Re4As6S3 [R3m], V substituting for Re (next to 3 As, 3 Re and 3 S), 1 in 8
functional: PBEsol
lattice constant a: 7.002 Å
unit-cell edge length c: 16.95 Å
mean dopant–neighbour distance over the 9 closest atoms: 2.540 Å
lattice volume change on a per-atom basis: -0.125 %

TaNi3 [Pmmn]
functional: PET-OMat-S (machine-learned potential)
average volume per atom: 12 Å3/atom
expt.: volume = 12.22 Å³/atom (diffraction)

KTiSe2 [R3m], (11-20) surface, 3.7 Å film
functional: LDA
maximum local spin moment: 1.124 μ_B

tetragonal Ga2AlP3 [I-4m2, tetragonal], (100) face, film thickness 3.9 Å
functional: PBEsol+D3(BJ)
theoretical lowest direct bandgap: 2.042 eV

hexagonal ZrMoN2 [P-6m2, hexagonal]
functional: PET-OMAD-S (machine-learned potential)
remark: without LO-TO splitting
highest phonon wavenumber at q = 0 (without LO–TO splitting): 619 cm⁻¹

orthorhombic HfZrTiN3 [Imm2, orthorhombic], neutral Ti vacancy, calculated in a cell of 30 atoms
functional: PBEsol
density of states within about 0.4 eV of the Fermi energy: 0.292 states/eV per atom

hexagonal PtPb [P63/mmc, hexagonal], (10-10) face, film thickness 3.8 Å
functional: PET-MAD-S 1.6 (machine-learned potential)
specific surface energy: 0.8 J/m2

orthorhombic CuTaS3 [Pnma, orthorhombic], (001) face, film thickness 11.7 Å
functional: PBEsol
E_vac − E_VBM: 5.5 eV